DFT results

HSE06 hybrid DFT run on RhLi₃O₄ (space group I4/mmm) finished: calculated band gap = 0.0 eV
r2SCAN meta-GGA run on Ru₂LaGeSi (space group I4mm), (001) in-plane biaxial strain of +2.25% finished: lattice parameter a = 4.362 Å, c-axis length = 9.884 Å, D_calc = 7.802 g/cm³, mean nearest-neighbor separation = 2.586 Å, minimum first-shell distance around Ru = 2.398 Å, d_max from Ru to its first coordination shell = 2.472 Å
r2SCAN meta-GGA run on BC₂V₆ (space group R3̄), (0001) in-plane biaxial strain of -0.5% finished: lattice parameter a = 4.993 Å, c-axis length = 13.63 Å, D_calc = 5.764 g/cm³, mean nearest-neighbor separation = 2.029 Å, minimum first-shell distance around B = 2.066 Å, d_max from B to its first coordination shell = 2.066 Å
rev-vdW-DF2 run on NbSn2SSe5 (space group P3m1), at 3 GPa finished: D(E) averaged from about 0.2 eV below to about 0.2 eV above E_F = 0.270 states/eV per atom
r²SCAN+rVV10 run on C6Al2Cl10N2S4 (space group P-1) finished: volume = 22 A^3/atom [experiment: volume 22.63 Å³/atom (293 K, diffraction)]
HSE06 hybrid DFT run on BaMoF6 (space group R-3), +2.25% shear strain between [11-20] and [0001] finished: net magnetization = 0.2 μ_B/atom
r2SCAN meta-GGA run on ZrFe₂PbO₆ (space group R32), with the lattice vectors of PbAl₂ZrO₆ finished: D(E) averaged from about 0.2 eV below to about 0.2 eV above E_F = 0.355 states/eV per atom, degree of spin polarisation around E_F = -30.42 %, largest local magnetic moment (spin contribution) = 3.669 μB
r2SCAN meta-GGA run on SnIrZrLi (space group P4̄3m) finished: D(E) averaged from about 0.4 eV below to about 0.4 eV above E_F = 0.498 states/eV per atom, ΔE relative to the F4̄3m configuration = 312.3 meV/atom
PBE0 run on BeCdPb₂Se₄ (space group P3m1) finished: calculated direct gap E_g,dir = 2.257 eV
GGA-PBEsol run on SnIrRuMg (space group F4̄3m) finished: minimum optical phonon frequency ω_min at the Γ point (imaginary modes negative) = 149.9 1/cm
HSE06+D3 run on C₄H₆O₂ (space group Fdd2), under 8 GPa pressure finished: lattice parameter a = 6.438 Å, length of lattice vector b = 27.67 Å, c-axis length = 3.784 Å, D_calc = 1.696 g/cm³, mean nearest-neighbor separation = 1.079 Å, minimum first-shell distance around H = 1.011 Å
r2SCAN meta-GGA run on WNa₂F₆ (space group Immm) finished: θ_D^el = 379.7 K